Task: estimate the vdW-DF3-opt2 result for scheelite-type CaF4Zn.
Answer: average volume per atom 12.8 A^3/atom
As measured, it has a volume of 13.00 Å³/atom (diffraction).

Task: estimate the r2SCAN result for BaMg4N4Sr [No. 164].
Answer: average volume per atom 15.0 A^3/atom

Task: estimate the r²SCAN+rVV10 result for K3ReO2(CN)4 [P-1].
Answer: average volume per atom 18.5 A^3/atom
In experiments on K3ReO2(CN)4 (P-1), the volume is 19.21 Å³/atom (diffraction).

Task: estimate the r2SCAN result for Bi2OsSc3Zr3 [No. 189].
Answer: average volume per atom 23.3 A^3/atom